* monoclinic calcium pyroniobate: r2SCANh static permittivity 35 [experiment: static permittivity 45 (monoclinic, constant strain, 33 component)]
* Ruddlesden–Popper Sr3Ti2O7 [I4/mmm]: DFT (r2SCAN) electronic permittivity 4.90, lowest optical vibration at Γ 85 cm⁻¹, highest vibration at Γ, with the longitudinal shift 743 cm⁻¹, lowest polar vibration 93 cm⁻¹, static birefringence 8.21 [experiment: electronic permittivity 4.7 (powder, infrared reflectivity fit)]
* Mn8Co [I4/mmm]: DFT (r2SCAN) density 6.54 g/cm³, energy above competing phases 34 meV/atom, cohesive energy 3.44 eV/atom, states at Fermi level 0.73 per eV per atom
* SnSe [I4mm]: r2SCAN+rVV10 density 6.10 g/cm³, energy above competing phases 40 meV/atom, cohesive energy 3.52 eV/atom [experiment: SnSe (Pnma): density 6.18 g/cm³ (theoretical (fully dense) density), cohesive energy 619 kJ/mol (heats of formation)]
* ZrNbTc [I4mm]: DFT (r2SCAN) energy of formation -0.3 eV per atom
* NaZn(OH)3 [P42bc]: r2SCAN+rVV10 density 3.13 g/cm³, energy above competing phases -6 meV/atom, cohesive energy 3.69 eV/atom
* SrHfGeO5 [C2/c]: PBE0, of the electrons alone, at long wavelengths birefringence 0.056, refractive index 1.822
* Hg3BeS4 [I-42m]: hybrid DFT (HSE06) calculated band gap 1.4 eV